TiGe3C4 (space group P3m1) | GFN1-xTB (tight binding) | mean atomic volume 12 Å^3/atom
Mg4RhAu (space group P4/mmm) | SCAN+rVV10 | mean atomic volume 17 Å^3/atom
Sc2ZnHfO6 (space group R3) | MACE-MPA-0+D3(BJ) (machine-learned potential) | mean atomic volume 12 Å^3/atom
Mg4IrCu (space group I422), at 2.5 GPa | r²SCAN+SOC | mean atomic volume 17 Å^3/atom
PbSnAs2 (space group I-42d) | DFT (LDA) | mean atomic volume 27 Å^3/atom
Ru3Ge2 (space group P-3m1) | DFT-HSE06 | mean atomic volume 15 Å^3/atom
CaLaZn (space group Cm) | r²SCAN+SOC | mean atomic volume 31 Å^3/atom
MgRhZn (space group Amm2), (100)-plane biaxial strain: +2% | DFT-HSE06 | mean atomic volume 15 Å^3/atom
CrTiSi2C4 (space group P3m1) | DFT-r2SCAN | mean atomic volume 11 Å^3/atom
Zr2S (space group P6_3/mmc) | HSE12 | mean atomic volume 20 Å^3/atom
rhombohedral molybdenum(IV) sulfide, 4 GPa | DFT (LDA) | mean atomic volume 16 Å^3/atom [experimental value: MoS2 (R3m) at ambient pressure: volume = 17.61 Å³/atom (diffraction)]
ZrAgZn4 (space group F-43m) | vdW-DF3-opt2 | mean atomic volume 16 Å^3/atom